Calculated properties

Ba3Ir2O9 (P-3m1) was studied in HSE06, where its calculated minimum vertical gap between the valence and conduction bands equals 2.03 eV.
Ti2Nb3O7(PO4)3 (P2/c) was studied in HSE06, where its calculated minimum vertical gap between the valence and conduction bands equals 4.12 eV.
ThB₄O₈ (#12) was studied in HSE06, where its calculated minimum vertical gap between the valence and conduction bands equals 5.94 eV, its volumetric mass density equals 5.65 g/cm^3 and its energy relative to the most stable decomposition products equals 26 meV atom⁻¹.
Within r2SCAN, β-uranyl sulphate is found to have a calculated minimum vertical gap between the valence and conduction bands of 2.40 eV.
Within HSE06, Tl₂PdSnSe₄ (#140) is found to have a calculated minimum vertical gap between the valence and conduction bands of 1.47 eV and a calculated band gap with SOC of 0.61 eV.
In₃GaO₆ (#148) was studied in HSE06, where its calculated minimum vertical gap between the valence and conduction bands equals 3.08 eV.
SrMg₄Te₅ (#198) was studied in HSE06, where its calculated minimum vertical gap between the valence and conduction bands equals 3.09 eV.
CaSnTe₂ (#123) was studied in HSE06, where its calculated minimum vertical gap between the valence and conduction bands equals 0.51 eV and its calculated band gap with SOC equals 0.26 eV.
Within HSE06, BTe (#166) is found to have a calculated minimum vertical gap between the valence and conduction bands of 3.23 eV and a calculated band gap with SOC of 1.73 eV.
In experiments on Zn2TaN3 (alloy, P63mc), the band gap is 2.4 eV (film, UV-Vis absorption). Zn₂TaN₃ (#36) was studied in HSE06, where its calculated minimum vertical gap between the valence and conduction bands equals 3.58 eV and its calculated band gap with SOC equals 3.48 eV.
BaMo₃(OH)S₃ (#11) was studied in HSE06, where its calculated minimum vertical gap between the valence and conduction bands equals 0.15 eV.
Within HSE06, InAlAs2 (Pna21) is found to have a calculated minimum vertical gap between the valence and conduction bands of 1.60 eV, a calculated band gap with SOC of 1.49 eV, a volumetric mass density of 4.75 g/cm^3 and an energy relative to the most stable decomposition products of 7 meV atom⁻¹.
Within HSE06, Mn2GeO6 (Cmmm) is found to have a calculated minimum vertical gap between the valence and conduction bands of 1.89 eV.
In the lab, KVO3 (Pbcm) shows a band gap of 3.1 eV (powder, 295 K, diffuse reflectance). potassium vanadium trioxide (#8) was studied in HSE06, where its calculated minimum vertical gap between the valence and conduction bands equals 3.21 eV.
KLaTe₂ (#166) was studied in r²SCAN+rVV10, where its calculated minimum vertical gap between the valence and conduction bands equals 2.42 eV.
CsAlSe₂ (#15) was studied in HSE06, where its calculated minimum vertical gap between the valence and conduction bands equals 3.79 eV and its calculated band gap with SOC equals 3.77 eV.
Zn₂GaO₂N (#36) was studied in HSE06, where its calculated minimum vertical gap between the valence and conduction bands equals 2.61 eV, its calculated band gap with SOC equals 2.60 eV, its volumetric mass density equals 5.79 g/cm^3 and its energy relative to the most stable decomposition products equals 19 meV atom⁻¹.
Ba₄Ti₂O₇(O₂) (#129) was studied in HSE06, where its calculated minimum vertical gap between the valence and conduction bands equals 3.41 eV.
In experiments on V2O3 (monoclinic, C2/c), the optical gap is 0.66 eV (low-temperature insulating phase). corundum-type V2O3 (R-3c) was studied in HSE06, where its calculated minimum vertical gap between the valence and conduction bands equals 1.88 eV.
Within HSE06, Ga3Te2S (C2/m) is found to have a calculated minimum vertical gap between the valence and conduction bands of 1.66 eV and a calculated band gap with SOC of 1.55 eV.
Within HSEsol, BiIn₂AsO₆ (#146) is found to have a calculated minimum vertical gap between the valence and conduction bands of 4.47 eV, a volumetric mass density of 6.29 g/cm^3 and an energy relative to the most stable decomposition products of 88 meV atom⁻¹.
NaTl₈YTe₆ (#87) was studied in HSE06, where its calculated minimum vertical gap between the valence and conduction bands equals 1.04 eV and its calculated band gap with SOC equals 0.42 eV.
Within r²SCAN+U, Hf₂TiO₆ (#14) is found to have a calculated minimum vertical gap between the valence and conduction bands of 3.46 eV.
NaBi₄ReO₁₀ (#2) was studied in HSE06, where its calculated minimum vertical gap between the valence and conduction bands equals 2.67 eV and its volumetric mass density equals 8.74 g/cm^3.
Within HSE06, HfZrO4 (P-1) is found to have a calculated minimum vertical gap between the valence and conduction bands of 5.47 eV.
Within HSE06, CuZnGa₂Al(NH₃)Se₅S (#31) is found to have a calculated minimum vertical gap between the valence and conduction bands of 1.18 eV.
LaBiAl₂O₆ (#36) was studied in HSE06, where its calculated minimum vertical gap between the valence and conduction bands equals 4.48 eV.
Yb3Cd2As2Se2 (R-3m) was studied in HSE06, where its calculated minimum vertical gap between the valence and conduction bands equals 1.37 eV.
Ca₁₀In₂O₁₃ (#2) was studied in r²SCANh, where its calculated minimum vertical gap between the valence and conduction bands equals 4.77 eV, its volumetric mass density equals 4.04 g/cm^3 and its energy relative to the most stable decomposition products equals 35 meV atom⁻¹.
thortveitite-type magnesium diarsenate (#12) was studied in HSE06, where its calculated minimum vertical gap between the valence and conduction bands equals 5.52 eV and its calculated band gap with SOC equals 5.52 eV.
RaB₂O₄ (#60) was studied in HSE06, where its calculated minimum vertical gap between the valence and conduction bands equals 6.07 eV.
LiAgCuMg₄In₂AlS₁₀ (#4) was studied in HSE06, where its calculated minimum vertical gap between the valence and conduction bands equals 2.53 eV and its calculated band gap with SOC equals 2.52 eV.